DFT results

CaPbCl$_{4}$ (space group No. 12) / vdW-DF-cx / volume 29.9 Å³ per atom
CaLaRh2Ge2 (space group Pmma) / r2SCAN / volume 21.0 Å³ per atom
CuFe2S6 (space group P21/c) / r²SCAN+rVV10 / volume 14.0 Å³ per atom
PrMgSn (space group Pnma) / r2SCAN / volume 27.5 Å³ per atom
TbAl$_{3}$ (terbium trialuminide) (space group No. 221) / r2SCAN / volume 19.1 Å³ per atom
zircon-type lutetium vanadate / r2SCAN / volume 12.8 Å³ per atom; vs experimental value: volume 12.80 Å³/atom (298 K, diffraction)
MgTaN2 (space group P63/mmc) / r2SCAN / volume 10.3 Å³ per atom
Mg2BiI (space group I-42d) / r2SCAN / volume 37.4 Å³ per atom
CaAgAl$_{2}$ (space group No. 63) / r2SCAN / volume 20.4 Å³ per atom
Ba2PdF6 (space group Cmce) / r²SCAN+rVV10 / volume 16.1 Å³ per atom; vs experimental value: volume 18.02 Å³/atom (diffraction)
Mg$_{4}$RhPt (space group No. 123) / r2SCAN / volume 17.2 Å³ per atom
Tb$_{2}$W$_{2}$Si$_{2}$C (space group No. 12) / r2SCAN / volume 17.6 Å³ per atom
Cu$_{2}$SiSe$_{3}$ (space group No. 9) / r2SCAN / volume 20.7 Å³ per atom
AlGe$_{14}$VO$_{32}$ (space group No. 65) / r²SCAN+rVV10 / volume 9.2 Å³ per atom
Ca2MnCoSi2 (space group P-4m2) / r2SCAN / volume 19.4 Å³ per atom
Rb$_{2}$AgSbCl$_{6}$ (space group No. 148) / r²SCAN+rVV10 / volume 28.8 Å³ per atom
Ba$_{6}$Lu$_{2}$W$_{3}$O$_{18}$ (space group No. 166) / r2SCAN / volume 14.6 Å³ per atom; vs experimental value: volume 14.50 Å³/atom (diffraction)
BeGeCl$_{4}$ (space group No. 11) / vdW-DF-cx / volume 24.3 Å³ per atom
Ba$_{5}$Si$_{3}$ (space group No. 140) / r²SCAN+rVV10 / volume 36.8 Å³ per atom; vs experimental value: Ba5Si3 (P4/ncc): volume 36.77 Å³/atom (diffraction)
ZrOs2 (space group Fd-3m), no spin / r2SCAN / volume 16.8 Å³ per atom; vs experimental value: ZrOs2 (P63/mmc): volume 16.57 Å³/atom (diffraction)
Li$_{2}$PdCl$_{6}$ (space group No. 12) / vdW-DF-cx / volume 23.3 Å³ per atom
La$_{3}$CuTiS$_{7}$ (space group No. 173) / r2SCAN / volume 23.1 Å³ per atom
CsPt4P (space group P4/mmm) / r2SCAN / volume 22.2 Å³ per atom
CaPd$_{5}$ (space group No. 191) / r2SCAN / volume 17.9 Å³ per atom; vs experimental value: volume 16.15 Å³/atom (diffraction)